MACE-MPA-0+D3(BJ) (machine-learned potential) predicts that Cd2AsBr [P3m1] has a V/N of 31.2 A^3/atom.
MACE-MPA-0 (machine-learned potential) gives VW2GeSi5 [Cm, monoclinic] an enthalpy of formation of -0.31 eV atom⁻¹.
PBE gives rocksalt aluminum nitride a calculated direct band gap of 5.428 eV. When AlN (F-43m) is measured, the smallest direct gap is 5.93 eV (film, spectroscopic ellipsometry).
MACE-MPA-0 (machine-learned potential) predicts that magnesium cadmium zinc oxide (Mg2CdZnO4) [P4mm, tetragonal] (+0.8% uniaxial strain along [110]) has a frequency of the lowest Γ-point optical mode (negative values denote imaginary frequencies) of 81.38 cm^-1.
PBE0@PBE gives RbH8InN4 [P4/n] (+0.75% biaxial strain in the (001) plane) a calculated direct band gap of 4.768 eV.
PBE gives InNO4 [P3_221, trigonal] (-3% uniaxial strain along [11-20]) a CBM effective mass of 0.32 m₀.
PBE gives ordered Nb0.25Ta0.75Si [Pmmm, orthorhombic] a DOS within ~0.2 eV of E_F of 0.404 states/eV per atom.
PBEsol+D3(BJ) predicts that intermetallic Au2In [I4/mmm, tetragonal] (on the lattice of Au2Al) has a DOS within ~0.2 eV of E_F of 0.228 states/eV per atom and an average Fermi velocity of 12.45 10⁵ m/s.
PW91 gives aluminum indium nitride (Al2InN3) [Cmc2_1, orthorhombic] (+3% biaxial strain in the (001) plane, other dimensions held) a calculated bandgap energy of 1.81 eV.
GFN1-xTB (tight binding) predicts that GeSi4C [Imm2, orthorhombic] (+1% uniaxial strain along [001]) has a V/N of 18.6 A^3/atom.
PBE gives intermetallic MoFe2Al [Fm-3m, cubic] (remark: not the ground state) a DOS within ~0.2 eV of E_F of 0.898 states/eV per atom, an average Fermi velocity of 1.792 10⁵ m/s, a spin polarisation near the Fermi level of 85.05 % and a maximum site-projected spin moment of 0.479 Bohr magnetons.
PBEsol predicts that InBN2 [R3m, rhombohedral] has a calculated bandgap energy of 0.84 eV.